Simulation summary

DFT (PBEsol) predicts that monoclinic AgRh3Ni3Pt2 (Cm) has a volume per atom of 13.3 Å³/atom.
DFT-LDA gives monoclinic LaBi3In4O12 (Pm) a volume per atom of 13.6 Å³/atom.
MACE-MPA-0 (machine-learned potential) predicts that cubic Mn2IrAl (F-43m) has a volume per atom of 13.3 Å³/atom.
rMS-RPBEl gives IrAl3 (P63/mmc) a volume per atom of 15.5 Å³/atom.
r²SCAN+rVV10 gives monoclinic W2Te3S (Cm) a volume per atom of 24.0 Å³/atom.
r2SCAN meta-GGA predicts that monoclinic In2Sn2BiSb (Pm) has a volume per atom of 30.1 Å³/atom.
mBEEF predicts that Ag12Sn2BiSb (I4/mmm) has a volume per atom of 19.2 Å³/atom.
MACE-MPA-0 (machine-learned potential) predicts that FePd4 (I4/m) has a volume per atom of 14.9 Å³/atom.
DFT (PBEsol) gives orthorhombic CaIrO3 (Cmcm) a volume per atom of 11.1 Å³/atom. In the lab, CaIrO3 (Cmcm) shows a volume of 11.31 Å³/atom (293 K, diffraction).
B3PW91 gives cubic Sr6ZrO8 (Fm-3m) a volume per atom of 17.5 Å³/atom.
r²SCAN+rVV10 predicts that monoclinic Fe8Co2Si (C2/m) has a volume per atom of 11.3 Å³/atom.
Stillinger-Weber (force field) predicts that orthorhombic Zn3SSeTe (Imm2) has a volume per atom of 23.8 Å³/atom.
r2SCAN meta-GGA gives triclinic Ti3V3Pb2O (P1) a volume per atom of 15.5 Å³/atom.
BEEF-vdW predicts that orthorhombic TiNb2Ni3Cu3Al3 (Imm2) has a volume per atom of 13.7 Å³/atom.
MACE-MPA-0 (machine-learned potential) predicts that rhombohedral PdNi2Sn4 (R-3m) has a volume per atom of 19.8 Å³/atom.
r2SCAN meta-GGA gives triclinic Ni4Al2Si5Ge (P1) a volume per atom of 13.1 Å³/atom.